Computed values

| compound | symmetry | case | functional | remark | mean atomic volume [Å³/atom] | measured |
|---|---|---|---|---|---|---|
| SiGe | Pmma | -2% (010) biaxial strain | rSCAN | - | 20.8 | - |
| MoTiC2 (molybdenum titanium carbide) | P-3m1 | - | LDA | - | 10.2 | - |
| CuSnO2 (copper tin oxide) | P4mm | - | PBE+D3(BJ) | - | 15.1 | - |
| rock-salt SiC | Fm-3m | - | PBE | - | 8.4 | SiC (R3m): volume = 10.33 Å³/atom (diffraction) |
| intermetallic LuIn3 | Pm-3m | - | PBE | - | 24.6 | volume = 23.59 Å³/atom (diffraction) |
| Y2MnAlO6 | R-3 | - | PBE | - | 10.9 | - |
| GaB2Al3As6 | P31m | - | revTPSS | - | 19.6 | - |
| CdMnSe2 (cadmium manganese selenide) | Pm | +3% (100) biaxial strain | PBEsol | - | 26.5 | - |
| SnGeSi8C10 | Pm | - | GFN1-xTB (tight binding) | - | 11.6 | - |
| beta-NiMn | - | at 8 GPa | PET-OMat-S (machine-learned potential) | - | 11.9 | NiMn (Pm-3m) at ambient pressure: volume = 13.23 Å³/atom (diffraction) |
| HfZrVN3 (hafnium zirconium vanadium nitride) | P3m1 | - | PBE+D3(BJ) | doubtful | 10.6 | - |
| manganese metagermanate (MnGeO3) | R3c | at 7.5 GPa | PBEsol | not the ground state | 9.6 | MnGeO3 (Pbca) at ambient pressure: volume = 12.07 Å³/atom (diffraction) |
| GdNbO4 | I41/amd | - | PBEsol | - | 14.8 | - |
| intermetallic ZrNiCu | P-62m | uniaxially strained by +1.5% along [1-100] | PBE | - | 15.2 | - |
| Mg3ZnO4 (magnesium zinc oxide) | P-43m | -1.5% (001) biaxial strain | PET-OMat-S (machine-learned potential) | - | 12.2 | - |
| marcasite-type ruthenium diphosphide | - | uniaxially strained by +3% along [100] | PBEsol | - | 14.5 | unstrained RuP2 (Pnnm): volume = 14.42 Å³/atom (diffraction) |